First-principles data

## Sr6Mn2Rh3O15 (R32, no. 155)
DFT (r2SCAN) results
maximum site-projected spin moment: 2.760 μB

## BiBr3 (P6322), -1.5% biaxial strain in the (0001) plane
DFT (LDA) results
atomic volume: 31.3 A^3/atom
experiment: unstrained BiBr3 (C2/m): volume 36.37 Å³/atom (diffraction)

## W3SnS4Se4 (Pmm2, no. 25)
vdW-DF-cx results
heat of formation: -0.49 eV per atom

## LiNbO2 (P3m1)
PBE+D3(BJ) results
average DOS within approximately ±0.4 eV of the Fermi level: 0.266 states/eV per atom